EAM (force field) run on TiNi3 in Fmmm finished: volume = 12.2 Å³/atom [measured: TiNi3 (P63/mmc): volume 11.67 Å³/atom (diffraction)]
DFT-r2SCAN run on rhombohedral intermetallic Ag5Pd in R32 finished: volume = 16.8 Å³/atom
SG4 run on monoclinic Ta4P4Te3Se in C2 finished: volume = 18.4 Å³/atom
HSE06+D3(BJ) run on monoclinic La2YF3Br6 in C2/m finished: volume = 29.1 Å³/atom
optB88-vdW run on tetragonal Nb2RhSi2 (niobium rhodium silicide) in P4/mbm finished: volume = 15.3 Å³/atom
DFT-HSE06 run on Na3As-type sodium antimonide, external pressure of 2 GPa finished: volume = 26.8 Å³/atom [measured: Na3Sb (P63/mmc) at ambient pressure: volume 29.48 Å³/atom (diffraction)]
MACE-MPA-0 (machine-learned potential) run on rhombohedral ordered Si0.25Ge0.75 in R-3m finished: volume = 22.6 Å³/atom
DFT-r2SCAN run on trigonal ordered Sn0.125Si0.875 in P3m1 finished: volume = 21.8 Å³/atom
rev-vdW-DF2 run on trigonal HgGaBr (mercury gallium bromide) in P3m1 finished: volume = 30.1 Å³/atom
r2SCAN+SOC run on tetragonal Cs4TlCl5 (cesium thallium chloride) in I4 finished: volume = 41.0 Å³/atom
DFT-r2SCAN run on Be2PbSiP4 in I-4 finished: volume = 18.7 Å³/atom
PET-OMat-S+D3(BJ) (machine-learned potential) run on cubic AgCaCoH6 (silver calcium cobalt hydride) in F-43m finished: volume = 8.3 Å³/atom